First-principles data

## Hf$_2$GeS$_4$Se$_2$ [Cm], uniaxially strained by -1% along [010]
HSE06+D3(BJ) results
calculated band gap: 0.83 eV

## KSbSe$_2$ [R-3m]
DFT (LDA) results
calculated band gap: 0.62 eV

## LaCu$_4$Pd [F-43m]
DFT-HSE06 results
calculated band gap: 0.00 eV

## LiZnSO$_4$F [C2/c]
PBEsol+D3 results
remark: doubtful: it relaxed to a cell whose proportions differ from the given one's by over 8%
calculated band gap: 4.78 eV

## SrTi$_2$Pt$_2$ [I4/mmm]
DFT-PBEsol results
calculated band gap: 0.00 eV

## SrPdGe$_3$ [Fmm2]
DFT-HSE06 results
calculated band gap: 0.00 eV
experiment: SrPdGe3 (BaNiSn3 type, I4mm): band gap 0 eV (a metal, no gap)

## ordered Al$_{0.5}$In$_{0.5}$O [I4mm], uniaxially strained by +2% along [110]
DD-r²SCANH results
calculated band gap: 4.17 eV

## Na$_4$H$_2$O$_2$BrCl [Pm]
LC-ωPBE results
calculated band gap: 10.33 eV

## Mg2SiO4 [Cmc21], at 20 GPa
r²SCAN+D3(BJ) results
calculated band gap: 6.72 eV
experiment: Mg2SiO4 (forsterite, Pnma) at ambient pressure: band gap 8.7 eV (300 K, normal-incidence specular reflectance)

## Nb$_2$AlSb$_3$ [P-4m2]
DFT-r2SCAN results
calculated band gap: 0.00 eV

## Pb2Zn2S3Se [P3m1]
DFT-HSE06 results
calculated band gap: 1.57 eV

## WV$_2$S$_5$Te [Cm], at the lattice parameters of WMo$_2$S$_5$Te
r²SCAN+D3(BJ) results
calculated band gap: 0.00 eV

## rhombohedral Al$_4$C$_3$
PBEsol+D3 results
calculated band gap: 1.20 eV
experiment: band gap 2.3 eV (single crystal, optical absorption)

## Ag$_6$SbAsO$_8$ [P23]
mBEEF results
calculated band gap: 0.00 eV

## Ga$_3$AlN$_3$As [Pm]
DFT-HSE06 results
calculated band gap: 0.00 eV

## Ba$_2$AlNbO$_6$ [Fm-3m], P = 1.5 GPa
MN12-L results
calculated band gap: 3.74 eV

## IrCo$_7$ [Fm-3m]
HISS results
calculated band gap: 0.00 eV

## β-BeO, -1.2% biaxial strain parallel to (100)
RS-DDH results
calculated band gap: 10.75 eV
experiment: unstrained BeO (wurtzite, P63mc): band gap 10.6 eV

## Ca3SnSe4 [P4/mmm], at 2 GPa
HISS results
calculated band gap: 0.66 eV

## tetragonal scheelite BiVO$_4$ [I4$_1$/a], -1.5% biaxial strain parallel to (110)
HISS results
calculated band gap: 3.68 eV

## YAlN$_2$ [P3m1]
GW (G₀W₀@PBE) results
calculated band gap: 2.64 eV

## InBY$_4$Sb$_6$ [Cm]
vdW-DF-cx results
calculated band gap: 0.00 eV

## NbSe$_3$S$_8$ [C2]
r²SCAN+D3(BJ) results
calculated band gap: 0.00 eV

## YNi$_2$In [P6$_3$/mmc]
PBEsol+DMFT results
calculated band gap: 0.00 eV